Calculated properties

r2SCAN+D3 predicts that SrFe2As2 [I4/mmm] has a heat of formation of -0.66 eV atom⁻¹.
revTPSS predicts that type-a CuF3K has a heat of formation of -2.04 eV atom⁻¹.
r2SCAN predicts that monoclinic MoO2 [P2_1/c, no. 14] has a heat of formation of -2.11 eV atom⁻¹. Experiment gives MoO2 (P21/c) a formation enthalpy of -140 kcal/mol.
r2SCAN gives Au2Sc [I4/mmm, no. 139] a heat of formation of -0.87 eV atom⁻¹. Experimentally, it has a formation enthalpy of -250.2 kJ/mol (high-temperature direct synthesis calorimetry).